Calculated properties

BAl3AsSb3 (space group P3m1)
functional: DFT-HSE06
density of electronic states g(E) within roughly 0.2 eV on either side of the Fermi level: 0.060 states/eV per atom

Mo4Ta2C3 (space group C2/m), -1.6% biaxial strain parallel to (001)
functional: DFT-r2SCAN
lattice parameter a: 10.70 Å
length of lattice vector b: 3.021 Å
cell parameter along the c axis: 7.224 Å
density ρ: 11.36 g/cc
nearest-neighbor distance averaged over all atoms: 2.119 Å
shortest center-to-vertex distance in the C coordination polyhedron: 2.103 Å

MnFePd2 (space group I4/mmm)
functional: DFT-PBEsol
remark: not the ground state; doubtful: it relaxed to a cell whose proportions differ from the given one's by over 8%
total magnetic moment per atom: 1.85 Bohr magnetons per atom

La2O3 (space group Pnma)
functional: DFT-r2SCAN
mean atomic volume: 15.8 Å³/atom
measured: La2O3 (Ia-3): volume = 18.62 Å³/atom (diffraction)

HfSrS3 (space group Cmcm)
functional: DFT-PBEsol
mean atomic volume: 22.9 Å³/atom

Sr2AsI (space group R-3m)
functional: DFT-PBEsol
formation energy from the elements: -1.54 eV per atom

GaSc3Ca2B4O14 (space group R3)
functional: SevenNet-0 (machine-learned potential)
bulk elastic modulus: 82 GPa

YGe2 (space group I41/amd), +2% biaxial strain parallel to (001)
functional: DFT-PBEsol
density of electronic states g(E) within roughly 0.2 eV on either side of the Fermi level: 0.328 states/eV per atom
elastic strain energy: 7.586 meV per atom
mean in-plane stress σ∥ (positive = tensile): 2.761 GPa

HfZrPt12In2 (space group I4/mmm), +4.5% biaxial strain in the (110) plane
functional: HSE12s
mean atomic volume: 16.5 Å³/atom

NiPtFe4 (space group P6/mmm), (0001) plane strained biaxially by +2%, remaining dimensions unchanged
functional: DFT-PBEsol
computed bandgap: 0.00 eV

ZnCdS4 (space group P21/c)
functional: DFT-PBEsol
formation energy from the elements: -0.40 eV per atom

AlSeF (space group P-1)
functional: vdW-DF2
mean atomic volume: 20.8 Å³/atom